Calculations on CuCsS (Pnma) with DFT (PBE) yield a V/N of 36.8 Å^3/atom. With DFT (PBE), we obtain for Nb2ZrSi6 (C222) a V/N of 15.3 Å^3/atom. With r2SCAN meta-GGA, we obtain for Pd2Be2ZnS5 (I-4m2) a V/N of 17.2 Å^3/atom. With r2SCAN meta-GGA, we obtain for RhCeGe (Pnma) a V/N of 19.5 Å^3/atom. In experiments on RhCeGe (Pnma), the volume is 19.69 Å³/atom (diffraction). With r2SCAN meta-GGA, we obtain for Mg(BF4)I (P42/ncm) a V/N of 17.2 Å^3/atom. Calculations on GaRh4Ti2Sb (P4/mmm) with r2SCAN meta-GGA yield a V/N of 14.8 Å^3/atom. Calculations on MnCoLu4O8 (P2/m) with r²SCAN+U yield a V/N of 12.0 Å^3/atom. With r2SCAN meta-GGA, we obtain for Fe2CuKS4 (I-4m2) a V/N of 20.2 Å^3/atom. With r2SCAN meta-GGA, we obtain for KTl (Pm-3m) a V/N of 37.2 Å^3/atom. Calculations on ZnGeTe2 (Pnma) with r²SCAN+D4 yield a V/N of 28.7 Å^3/atom. Calculations on LiBaNpN3 (Cmcm) with r2SCAN meta-GGA yield a V/N of 14.8 Å^3/atom. With r2SCAN meta-GGA, we obtain for CaCdSn (F-43m) a V/N of 28.0 Å^3/atom. With DFT (PBEsol), we obtain for LuBi(BO3)2 (Pc) a V/N of 11.9 Å^3/atom. With r2SCAN meta-GGA, we obtain for SnPtSc (F-43m) a V/N of 21.6 Å^3/atom. In experiments on SnPtSc (P-62c), the volume is 19.13 Å³/atom (diffraction). Calculations on Sr2ScOsO6 (C2/m) with r2SCAN meta-GGA yield a V/N of 12.8 Å^3/atom. With r2SCAN meta-GGA, we obtain for CsPt2Ga2 (I4/mmm) a V/N of 26.7 Å^3/atom. Calculations on Rb2TiNbSe6 (Cm) with r²SCAN+rVV10 yield a V/N of 27.6 Å^3/atom. Calculations on TiCrN2 (I41/amd) with r2SCAN meta-GGA yield a V/N of 9.2 Å^3/atom. Calculations on K2SrI4 (Imma) with r²SCAN+rVV10 yield a V/N of 49.7 Å^3/atom. With HSE06 hybrid DFT, we obtain for Hf3GeO8 (Pca21) a V/N of 10.8 Å^3/atom. Calculations on Pb3Cl5F (Imm2) with HSE06 hybrid DFT yield a V/N of 28.4 Å^3/atom. Calculations on Ta3Ac2Na3O12 (R-3) with HSE06 hybrid DFT yield a V/N of 13.1 Å^3/atom. With r²SCAN+rVV10, we obtain for Fe2NiS2 (C2) a V/N of 14.3 Å^3/atom. Calculations on Cd4CsAs3 (P4/mmm) with r2SCAN meta-GGA yield a V/N of 28.1 Å^3/atom. As measured, it has a volume of 27.29 Å³/atom (200 K, diffraction). Calculations on Rb7CuF9 (P4/mmm) with r2SCAN meta-GGA yield a V/N of 20.2 Å^3/atom. With DFT (PBEsol), we obtain for In3Na3Te2Se4 (R3m) a V/N of 25.8 Å^3/atom. Calculations on Ca8Se7 (Fm-3m) with r2SCAN meta-GGA yield a V/N of 27.6 Å^3/atom. With r2SCAN meta-GGA, we obtain for Ni2LaBP2 (I4/mmm) a V/N of 14.7 Å^3/atom. With r²SCAN0, we obtain for ordered Rb0.2Li0.8F (I41/amd) a V/N of 10.6 Å^3/atom. Calculations on Mg3Tm (Pm-3m) with r2SCAN meta-GGA yield a V/N of 24.5 Å^3/atom. With r²SCAN+U, we obtain for NbTlF6 (Fm-3m) (no spin) a V/N of 26.1 Å^3/atom. Calculations on SnIn2CaSb4 (I-4) with r2SCAN meta-GGA yield a V/N of 37.6 Å^3/atom.